Calculated properties

Task: estimate the r2SCAN result for LaNi5Si2P (space group Cmcm).
Answer: volume 14 Å³/atom

Q: What does r2SCAN give for Li4Ag2F11 (space group Amm2)?
A: The volume is 12 Å³/atom.

Q: What does PBE give for CsSrVO4 (space group P21/m)?
A: The volume is 22 Å³/atom.

Task: estimate the optB86b-vdW result for InO(OH) (space group Pmn21).
Answer: volume 10 Å³/atom
Experiment gives it a volume of 9.80 Å³/atom (diffraction).

Q: What does PBE give for Si2(CN2)N2 (space group Aea2)?
A: The volume is 14 Å³/atom.

Task: estimate the HSE06 result for SrMgF4 (space group Cmc21).
Answer: volume 14 Å³/atom
Experimentally, SrMgF4 (P21) has a volume of 13.31 Å³/atom (298 K, diffraction).

Task: estimate the r²SCAN+U result for MnV2O6 (space group C2).
Answer: volume 23 Å³/atom
When MnV2O6 (C2/m) is measured, the volume is 11.39 Å³/atom (diffraction).

Task: estimate the r2SCAN result for TlCdCl3 (space group Pnma).
Answer: volume 27 Å³/atom
Experimentally, TlCdCl3 (Pnma) has a volume of 26.44 Å³/atom (diffraction).

Task: estimate the PBE result for β-ZrSi (space group Cmcm).
Answer: volume 18 Å³/atom
Measurements on it find a volume of 17.49 Å³/atom (diffraction).

Q: What does PBE give for Rb2LiVS4 (space group Fddd)?
A: The volume is 29 Å³/atom.
Measurements on it find a volume of 27.53 Å³/atom (diffraction).

Q: What does HSE06 give for MgAlBO4 (space group Pnma)?
A: The volume is 9 Å³/atom.
Measurements on it find a volume of 8.66 Å³/atom (diffraction).

Task: estimate the r²SCAN+U result for Ca2MnMoO6 (space group P-1).
Answer: volume 12 Å³/atom

Task: estimate the r²SCAN+rVV10 result for hexagonal BaZrSe3 (space group P63/mmc).
Answer: volume 28 Å³/atom

Task: estimate the r2SCAN result for LuBN2 (space group I-42d).
Answer: volume 9 Å³/atom

Q: What does r²SCAN+rVV10 give for KAs2BrCl6 (space group Cmcm)?
A: The volume is 32 Å³/atom.

Task: estimate the r2SCAN result for Ca2CuZn2P3 (space group P63/mmc).
Answer: volume 19 Å³/atom
In experiments on Ca2CuZn2P3 (P63/mmc), the volume is 19.04 Å³/atom (diffraction).

Task: estimate the r2SCAN result for BaAg2F8 (space group I422).
Answer: volume 18 Å³/atom

Task: estimate the r²SCAN+U result for Na2MnO4 (space group Fd-3m).
Answer: volume 12 Å³/atom

Q: What does r²SCAN+D4 give for Nb2I7Cl (space group Cc)?
A: The volume is 36 Å³/atom.

Q: What does PBE give for BaAgBi (space group P63/mmc)?
A: The volume is 34 Å³/atom.
As measured, BaAgBi (P63/mmc) has a volume of 32.39 Å³/atom (diffraction).

Task: estimate the r²SCAN+U result for VWO4 (space group Cmmm).
Answer: volume 11 Å³/atom

Task: estimate the r²SCAN+rVV10 result for Cs2MnF4 (space group I4/mmm).
Answer: volume 19 Å³/atom

Q: What does r²SCAN+rVV10 give for RbW2OF5 (space group F222)?
A: The volume is 14 Å³/atom.

Task: estimate the r2SCAN result for HfNi4Al8 (space group I4/mmm).
Answer: volume 14 Å³/atom